Computed values

With GGA-PBEsol, we obtain for monoclinic InAlO<sub>3</sub> (space group No. 8) (-0.8% biaxial strain in the (010) plane) an energy relative to the unstrained cell of 1.724 meV/atom and a mean in-plane stress, positive in tension of -2.791 GPa.
Calculations on trigonal ZrPt<sub>3</sub>Se<sub>5</sub>Te<sub>3</sub> (space group No. 156) (+2% biaxial strain in the (0001) plane) with PBE+D3(BJ) yield a strain normal to the (0001) plane of -2.159 %.
With GGA-PBE, we obtain for hexagonal Nb<sub>4</sub>Ni<sub>3</sub>Zn<sub>5</sub> (space group No. 194) a largest spin moment on one atom of 0.010 μB.
Calculations on tetragonal SnGeO<sub>4</sub> (space group No. 113) with GGA-PBE yield a formation energy of -1.59 eV/atom.
With MACE-MPA-0+D3(BJ) (machine-learned potential), we obtain for Al4Se3S (space group P3m1) a volume of 24.0 Å³/atom.
Calculations on SiGe (space group P1) (at 5 GPa) with Tersoff (force field) (remark: doubtful: it relaxed to a cell whose proportions differ from the given one's by over 8%) yield a lowest optical phonon at the zone centre (negative if imaginary) of 112.8 cm⁻¹.
With GGA-PBE, we obtain for cubic perovskite LiNbO<sub>3</sub> (remark: without LO-TO splitting) a highest zone-center phonon of 535 cm-1. As measured, LiNbO3 (R-3) has a highest zone-centre phonon of 738 cm⁻¹ (powder, Raman scattering).
Calculations on trigonal ZrTaSnSe<sub>6</sub> (space group No. 156) (+1% uniaxial strain along [11-20], other dimensions held) with LDA yield a density of states within about 0.2 eV of the Fermi level of 0.316 states/eV per atom.